AgY8Ge5 (space group I-4, no. 82) / r2SCAN / volume per atom: 24.9 Å³ per atom
CaAgGe2O6 (space group C2/c) / r2SCAN / volume per atom: 13.7 Å³ per atom
SnBi2SrO6 (space group R3, no. 146) / r2SCAN / volume per atom: 15.6 Å³ per atom
Tl2CuCdCl6 (space group I4/m) / r²SCAN+rVV10 / volume per atom: 24.8 Å³ per atom
Ga2Pd2Ca3 (space group Pbcm, no. 57) / r2SCAN / volume per atom: 22.6 Å³ per atom
FeNi14Ge (space group Amm2) / r2SCAN / volume per atom: 10.8 Å³ per atom
Ag7Pd5Sr (space group Imm2, no. 44) / r2SCAN / volume per atom: 18.1 Å³ per atom
Fe2CoGaN (space group P4/mmm) / r2SCAN / volume per atom: 10.8 Å³ per atom
C10H8N2Se (space group P-1) / r²SCAN+rVV10 / volume per atom: 10.2 Å³ per atom; vs experiment: volume = 11.11 Å³/atom (291 K, diffraction)
Sr2Ir2GaSn3 (space group Cm) / r2SCAN / volume per atom: 23.7 Å³ per atom
Cs2K2OsO4 (space group C2/m) / r2SCAN / volume per atom: 22.1 Å³ per atom
AuPtPdFe (space group P4mm, no. 99) / r2SCAN / volume per atom: 15.2 Å³ per atom
Ti3MgLa2Ca2O12 (space group P21/c, no. 14) / r2SCAN / volume per atom: 11.7 Å³ per atom
C8H10Li4O13 (space group C2221) / r²SCAN+rVV10 / volume per atom: 8.9 Å³ per atom; vs experiment: volume = 9.24 Å³/atom (120 K, diffraction)
Mo5VTi2 (space group I4/mmm, no. 139) / r2SCAN / volume per atom: 15.2 Å³ per atom
Zn3PI2Br (space group Pm, no. 6) / r²SCAN+rVV10 / volume per atom: 27.8 Å³ per atom
CuNiCa (space group Cm, no. 8) / r2SCAN / volume per atom: 18.2 Å³ per atom
zinc tin trioxide (space group Pnma, no. 62) / r2SCAN / volume per atom: 11.0 Å³ per atom
potassium chlorostannate (space group P21/c, no. 14) / r²SCAN+rVV10 / volume per atom: 27.0 Å³ per atom; vs experiment: K2SnCl6 (P4/mnc): volume = 27.61 Å³/atom (diffraction)
Zn2AuPt (space group I4/mmm, no. 139) / r2SCAN / volume per atom: 14.8 Å³ per atom
Co2MnW (space group Fm-3m, no. 225) / r2SCAN / volume per atom: 12.7 Å³ per atom
MoNpKO6 (space group P-31c, no. 163) / r2SCAN / volume per atom: 16.6 Å³ per atom
Ba6Rh2Te (space group P-31m) / r2SCAN / volume per atom: 46.6 Å³ per atom
Zn3Cr4Zr2N3 (space group C2/c, no. 15) / r2SCAN / volume per atom: 12.6 Å³ per atom